Ba₂Bi₂O₅ [P2₁/c, no. 14]
functional: HSE06
computed smallest direct gap: 3.016 eV
median energy of the optical transitions: 7.404 eV

Li₃BiO₄ [I-43m, no. 217]
functional: HSE06
density: 6.006 g/cm³
mean distance to the nearest neighbour: 2.002 Å
lattice constant a: 8.662 Å
mean distance from the Bi site to its 3 nearest neighbours: 2.002 Å

Ca2Hg3Cu2 [C2/m]
functional: AM05
density of states within about 0.2 eV of the Fermi level: 0.436 states/eV per atom

KAuCdS₂ [P2/c, no. 13]
functional: r2SCAN
mean distance from the S site to its 3 nearest neighbours: 2.524 Å

CdZnGeSe₄ [I-4, no. 82], biaxially strained by -1.5% in the (001) plane
functional: HSE06
volume: 25.6 Å³ per atom

Ti₂Ta₂Nb₂C₃ [C2/m, no. 12], biaxially strained by +1.5% in the (001) plane
functional: WC
density of states within about 0.2 eV of the Fermi level: 0.629 states/eV per atom

Al5Ga2P6As [R3m]
functional: r2SCAN
hole mass (harmonic mean over directions): 0.397 m_e

Nb₆GaGe [Pm-3, no. 200]
functional: PBEsol
density of states within about 0.2 eV of the Fermi level: 1.373 states/eV per atom

LaY₄AlO₉ [Cm, no. 8]
functional: SevenNet-0 (machine-learned potential)
bulk modulus: 108 GPa

MnHfF₆ [R-3, no. 148]
functional: r2SCAN
remark: doubtful
electron effective mass: 1.17 electron masses

Bi₃S₃O₂ [I4/mmm, no. 139], P = 4 GPa
functional: GW (G0W0 from HSE06)
computed band gap: 0.80 eV

YLuN₂ [P-3m1, no. 164]
functional: WC
computed band gap: 0.00 eV

Ce2AsCl2I [P4mm], +2% uniaxial strain along [001]
functional: PBEsol
largest spin moment on one atom: 0.927 μB
energy relative to the unstrained cell: 2.561 meV/atom
uniaxial stress, positive in tension: 1.726 GPa
density of states within about 0.2 eV of the Fermi level: 2.790 states/eV per atom
spin polarisation near the Fermi level: 96.29 %

Sr₈SnPbO₁₂ [R-3, no. 148]
functional: r2SCAN
onset of strong absorption (10 per μm): 3.546 eV
reflectance at 589 nm: 11.71 %
refractive index at 589 nm: 2.041
extinction coefficient at 589 nm: 0.000
refractive index at 193 nm: 2.101
extinction coefficient at 193 nm: 0.935

MnFe7 [Fm-3m]
functional: r2SCAN+rVV10
remark: doubtful: the average over energy may be far from the value at the Fermi level itself, and can even change the other way
density of states within about 0.2 eV of the Fermi level: 0.732 states/eV per atom

Ba₃GeAlSn₂ [Imm2, no. 44], -3% axial strain in the [100] direction
functional: HISS
density of states within about 0.2 eV of the Fermi level: 0.466 states/eV per atom
energy relative to the unstrained cell: 6.621 meV/atom
uniaxial stress, positive in tension: -2.105 GPa

hexagonal tripotassium bismuthide [P6₃/mmc, no. 194], P = 1 GPa
functional: PET-OMAD-S+D3(BJ) (machine-learned potential)
volume: 37.7 Å³ per atom
expt.: K3Bi (P63/mmc) at ambient pressure: volume 45.17 Å³/atom (diffraction)

CoPtNi₆ [P-6m2, no. 187]
functional: PBEsol+SOC
magnetic moment: 0.73 μB per atom

Zn₇CuO₈ [P4/mmm, no. 123], biaxially strained by -1% in the (110) plane
functional: SevenNet-l3i5 (machine-learned potential)
volume: 10.0 Å³ per atom

cadmium polonide [F-43m, no. 216]
functional: PBEsol
remark: without LO-TO splitting
highest zone-center phonon: 123 cm⁻¹

Pb2SeTe [P4/mmm]
functional: HSE06
computed smallest direct gap: 0.579 eV
expt.: PbSe0.5Te0.5 (alloy, Fm-3m): band gap 0.3 eV (300 K, optical gap)

WMo2Te6 [C2/m], -1.2% biaxial strain in the (001) plane
functional: rVV10
energy relative to the unstrained cell: 2.149 meV/atom
mean in-plane stress, positive in tension: -1.062 GPa

Co₂AlPb₂ [P-3m1, no. 164]
functional: MS0
formation energy: 0.15 eV per atom

CsBiSSe [R3m, no. 160], biaxially strained by -1.6% in the (0001) plane
functional: DD-r2SCANH
computed smallest direct gap: 2.581 eV